{"compound": "wurtzite ZnS", "method": "r²SCAN", "remark": "doubtful; without LO-TO splitting", "highest Γ-point phonon frequency [1/cm]": 340, "experiment": "ZnS (F-43m): highest zone-centre phonon = 278 cm⁻¹ (at 16 K, by Raman scattering)"}
{"compound": "MoWSe4", "system": "2D sheet, under an in-plane biaxial strain of +1.5%", "method": "HSE06@PBE", "calculated smallest valence-to-conduction band gap at the same k-point [eV]": 1.994}